First-principles data

Calculations on MgScCu2Ag2 (Imm2) with r2SCAN meta-GGA yield a density of 6.823 g/cc, an average nearest-neighbor distance ⟨dNN⟩ of 2.700 angstrom, a lattice parameter along the a axis of 5.087 angstrom, a lattice constant b of 5.413 angstrom, a lattice parameter c of 7.284 angstrom and an average distance between Cu and its 6 nearest neighbours of 2.582 angstrom. Calculations on Pt2LiB (P-3m1) with DFT (PBEsol) yield a density of 12.72 g/cc, an average nearest-neighbor distance ⟨dNN⟩ of 2.297 angstrom, a lattice parameter along the a axis of 3.007 angstrom, a lattice parameter c of 6.798 angstrom and an average distance from the Li site to its 6 nearest neighbors of 2.758 angstrom. With r2SCAN meta-GGA, we obtain for ZrIr2Cu (P4/mmm) a density of 14.89 g/cc, an average nearest-neighbor distance ⟨dNN⟩ of 2.745 angstrom, a lattice parameter along the a axis of 3.999 angstrom, a lattice parameter c of 3.761 angstrom and an average distance from the Cu site to its 12 nearest neighbors of 2.772 angstrom. With r2SCAN+D3(BJ), we obtain for TiVI6 (P-31m) (remark: not the ground state) a density of 4.964 g/cc, an average nearest-neighbor distance ⟨dNN⟩ of 2.764 angstrom, a lattice parameter along the a axis of 7.101 angstrom, a lattice parameter c of 6.589 angstrom and an average distance from the Ti site to its 6 nearest neighbors of 2.761 angstrom. Calculations on Ti2Rh2CoNi3 (Fmmm) with r2SCAN meta-GGA yield a density of 8.980 g/cc, an average nearest-neighbor distance ⟨dNN⟩ of 2.577 angstrom, a lattice parameter along the a axis of 7.251 angstrom, a lattice constant b of 7.326 angstrom, a lattice parameter c of 7.470 angstrom and an average distance between Co and its 12 nearest neighbours of 2.599 angstrom. With r2SCAN meta-GGA, we obtain for MgZrIrIn (F-43m) (+1.5% biaxial strain parallel to (001)) a density of 9.686 g/cc, an average nearest-neighbor distance ⟨dNN⟩ of 2.866 angstrom, a shortest Ir nearest-neighbour distance of 2.866 angstrom, a longest Ir–X distance (X = first-shell neighbor) of 2.866 angstrom and a strain along the (001) plane normal of -2.054 %. Calculations on Nb6CN2 (P312) with r2SCAN meta-GGA yield a density of 8.090 g/cc, an average nearest-neighbor distance ⟨dNN⟩ of 2.169 angstrom, a lattice parameter along the a axis of 5.343 angstrom, a lattice parameter c of 4.961 angstrom and an average distance from the Nb site to its 3 nearest neighbors of 2.173 angstrom. With HSE06 hybrid DFT, we obtain for Na2PbCl6 (sodium hexachloroplumbate) (P-3m1) a density of 2.477 g/cc, an average nearest-neighbor distance ⟨dNN⟩ of 2.581 angstrom, a lattice parameter along the a axis of 7.277 angstrom and an average distance from the Na site to its 12 nearest neighbors of 3.643 angstrom. Experiment gives RuAsS (P21/c) a density of 7.08 g/cm³ (arsenopyrite type, 298 K, X-ray density) and a = 5.945, b = 5.92, c = 6.025 Å (X-ray powder diffractometry, on the paper's own axes). With r2SCAN meta-GGA, we obtain for ruarsite (RuAsS) a density of 7.089 g/cc, an average nearest-neighbor distance ⟨dNN⟩ of 2.333 angstrom, a lattice parameter along the a axis of 5.924 angstrom, a lattice constant b of 5.911 angstrom, a lattice parameter c of 5.969 angstrom and a β (conventional cell) of 111.1 degrees. As measured, SnSe2 (trigonal, P-3m1) has a density of 6.01 g/cm³. With rVV10, we obtain for SnSe2 (tin diselenide) (R-3m) a density of 5.554 g/cc, an average nearest-neighbor distance ⟨dNN⟩ of 2.780 angstrom, a lattice parameter along the a axis of 3.925 angstrom, a lattice parameter c of 18.60 angstrom and an average distance from the Sn site to its 6 nearest neighbors of 2.780 angstrom. With r2SCAN meta-GGA, we obtain for CaLuLiS3 (C2/m) a density of 4.299 g/cc, an average nearest-neighbor distance ⟨dNN⟩ of 2.614 angstrom, a lattice parameter along the a axis of 16.51 angstrom, a lattice constant b of 3.816 angstrom, a lattice parameter c of 8.049 angstrom and a β (conventional cell) of 104.3 degrees. Experimentally, AlPt3 (Pm-3m) has a = 3.876 Å (Cu3Au type). Experimentally, AlPt3 (phase not stated) has a density of 17.453 g/cm³ (X-ray). With r2SCAN meta-GGA, we obtain for L12 AlPt3 a density of 17.28 g/cc, an average nearest-neighbor distance ⟨dNN⟩ of 2.750 angstrom, a lattice parameter along the a axis of 3.889 angstrom and an average distance from the Pt site to its 12 nearest neighbors of 2.750 angstrom. Calculations on ordered BeCd0.5Zn1.5Te3 (P3m1) with r2SCAN meta-GGA yield a density of 5.469 g/cc, an average nearest-neighbor distance ⟨dNN⟩ of 2.572 angstrom, a lattice parameter along the a axis of 4.261 angstrom, a lattice parameter c of 21.09 angstrom and an average distance from the Be site to its 4 nearest neighbors of 2.537 angstrom. Calculations on MgCu2Zn2O5 (R3m) with r2SCAN meta-GGA yield a density of 5.200 g/cc, an average nearest-neighbor distance ⟨dNN⟩ of 1.943 angstrom, a lattice parameter along the a axis of 3.201 angstrom, a lattice parameter c of 39.10 angstrom and an average distance from the Cu site to its 4 nearest neighbors of 1.959 angstrom. With r2SCAN meta-GGA, we obtain for Al4NAs2Sb (I-4) a density of 4.045 g/cc, an average nearest-neighbor distance ⟨dNN⟩ of 2.172 angstrom, a lattice parameter along the a axis of 5.482 angstrom, a lattice parameter c of 10.75 angstrom and an average distance from the Al site to the atoms in its nearest-neighbour shell of 1.962 angstrom. Calculations on Na2WO2F4 (C2/m) with r2SCAN meta-GGA yield a density of 4.158 g/cc, an average nearest-neighbor distance ⟨dNN⟩ of 1.951 angstrom, a lattice parameter along the a axis of 11.39 angstrom, a lattice constant b of 5.274 angstrom, a lattice parameter c of 4.837 angstrom and a β (conventional cell) of 111.7 degrees. With r2SCAN meta-GGA, we obtain for ordered BeSiAs0.5P1.5 (C2) a density of 2.917 g/cc, an average nearest-neighbor distance ⟨dNN⟩ of 2.203 angstrom, a lattice parameter along the a axis of 11.52 angstrom, a lattice constant b of 5.167 angstrom, a lattice parameter c of 5.173 angstrom and a β (conventional cell) of 116.5 degrees. When GaAs (F-43m) is measured, the density is 5.3169 g/cm³ (single crystal, 298 K). With DFT (PBEsol), we obtain for GaAs (gallium arsenide) (P63/mmc) a density of 6.361 g/cc, an average nearest-neighbor distance ⟨dNN⟩ of 2.664 angstrom, a lattice parameter along the a axis of 3.703 angstrom, a lattice parameter c of 6.359 angstrom and an average distance from the Ga site to its 6 nearest neighbors of 2.664 angstrom. Calculations on Sc3Zn2Ga (P4/mmm) with r2SCAN meta-GGA yield a density of 5.016 g/cc, an average nearest-neighbor distance ⟨dNN⟩ of 2.881 angstrom, a lattice parameter along the a axis of 3.329 angstrom, a lattice parameter c of 10.02 angstrom and an average distance from the Ga site to its 14 nearest neighbors of 3.089 angstrom. With r2SCAN meta-GGA, we obtain for Y2MoAl3 (R-3m) a density of 4.888 g/cc, an average nearest-neighbor distance ⟨dNN⟩ of 2.898 angstrom, a lattice parameter along the a axis of 5.580 angstrom, a lattice parameter c of 13.40 angstrom and an average distance from the Y site to its 16 nearest neighbors of 3.287 angstrom. With r2SCAN meta-GGA, we obtain for ordered NbAs0.5P0.5 (Imm2) a density of 7.222 g/cc, an average nearest-neighbor distance ⟨dNN⟩ of 2.563 angstrom, a lattice parameter along the a axis of 3.378 angstrom, a lattice constant b of 3.418 angstrom, a lattice parameter c of 11.62 angstrom and an average distance from the Nb site to its 6 nearest neighbors of 2.586 angstrom. With DFT (PBEsol), we obtain for Cs3AuF6 (P-1) (at 4 gigapascals) a density of 5.950 g/cc, an average nearest-neighbor distance ⟨dNN⟩ of 2.371 angstrom and an average distance from the Au site to its 6 nearest neighbors of 2.181 angstrom. Calculations on Nb4Rh4Sn3Sb (P-43m) with r2SCAN meta-GGA yield a density of 8.923 g/cc, an average nearest-neighbor distance ⟨dNN⟩ of 2.663 angstrom, a lattice parameter along the a axis of 6.168 angstrom and an average distance from the Sn site to its 4 nearest neighbors of 2.680 angstrom. Calculations on EuAgSF (P4/nmm) with DFT (PBEsol) yield a density of 7.375 g/cc, an average nearest-neighbor distance ⟨dNN⟩ of 2.573 angstrom, a lattice parameter along the a axis of 3.963 angstrom, a lattice parameter c of 8.914 angstrom and an average distance from the S site to its 4 nearest neighbors of 2.681 angstrom.